{"formula": "fcc Ir", "sg": "Fm-3m", "case": "+3.6% uniaxial strain along [001]", "xc": "PET-MAD-S 1.6 (machine-learned potential)", "atomic volume [Å³/atom]": 15, "lab value": "unstrained Ir (Fm-3m): volume = 14.15 Å³/atom (diffraction)"}
{"formula": "L12 Al3Sc", "case": "P = 5 GPa", "xc": "PBE+D2", "atomic volume [Å³/atom]": 16}